Calculated properties

## Au2PdInSn4 (space group P2/m), (001) biaxial strain, ε = +0.75%
r²SCAN results
volume per atom: 23.9 Å3/atom

## Cd2SSe (space group R3m)
r²SCAN results
volume per atom: 27.1 Å3/atom

## Cr3Hf2ZrN6 (space group Amm2)
GGA-PBE results
DOS within ~0.4 eV of EF: 0.321 states/eV per atom
near-EF spin polarization: 3.63 %
largest on-site spin moment: 2.188 μ_B

## Y2InN3 (space group P-3m1)
PW91 results
B0: 154 GPa

## K2NaCl3 (space group P-3m1), (0001) biaxial strain, ε = +2.4%
WC results
calculated Eg: 4.75 eV

## AlBAs2 (space group Pmm2)
optB86b-vdW results
directionally averaged hole effective mass (harmonic mean): 0.468 m_0

## Al2B2N3Sb (space group P-6m2)
optB88-vdW results
volume per atom: 14.4 Å3/atom

## CaMnBi2 (space group I-4m2)
GGA-PBEsol results
magnetic moment per atom: 0.00 μ_B/atom

## mohite (dicopper tin trisulfide)
WC results
volume per atom: 19.8 Å3/atom
measured: volume 20.11 Å³/atom (diffraction)

## LT-TiPtGe, +1% biaxial strain in (111), no Poisson relaxation
GGA-PBE results
min. optical phonon freq. at Γ (imag. as negative): 183.8 cm⁻¹

## VZn3 (space group Pm-3m)
WC results
B0: 134 GPa

## In3GaSe3S (space group P3m1), uniaxial [11-20] strain of +1.6%
PBE+D3(BJ) results
mean transverse strain ε_trans: -0.428 %

## Pb6W2O10Br3Cl (space group Amm2), uniaxial [001] strain of -1%
HSE06@PBE results
calculated Eg: 3.60 eV

## HfSSe, sheet
LDA results
valence band maximum below the vacuum level: 6.01 eV

## CdMnSe2 (space group C2/m), (010) biaxial strain, ε = +1%
GGA-PBEsol results
maximum first-shell bond length around selenium: 2.854 Å
out-of-plane strain normal to (010): -1.016 %

## CsCl-type HfPt
PET-OMat-S (machine-learned potential) results
volume per atom: 18.4 Å3/atom
measured: volume 16.85 Å³/atom (diffraction)

## RuSi2 (space group Fm-3m)
GGA-PBEsol results
min. optical phonon freq. at Γ (imag. as negative): 267.1 cm⁻¹

## Mg2OsH6 (space group Fm-3m), (111) biaxial strain, ε = +1%
HSE06@PBE results
calculated min. direct gap: 4.599 eV

## wurtzite CdTe (space group P63mc)
GGA-PBEsol results
remark: without LO-TO splitting
highest Γ-point phonon frequency: 145 cm⁻¹
measured: CdTe (F-43m): highest zone-centre phonon 141 cm⁻¹ (Raman scattering)

## Hf3SiO8 (space group C2/m)
GGA-PBEsol results
electron band mass: 0.69 m_0

## Hf3Nb3C5 (space group Cm), (100) biaxial strain, ε = -2%
GGA-PBE results
volume per atom: 12.6 Å3/atom

## CsGaBrF2 (space group Imm2)
GGA-PBE results
volume per atom: 30.4 Å3/atom

## LuAgS2 (space group I41/amd)
HSE06@PBE results
calculated Eg: 1.74 eV

## HgZnGaBi2 (space group P2/m)
GGA-PBE results
DOS within ~0.2 eV of EF: 0.440 states/eV per atom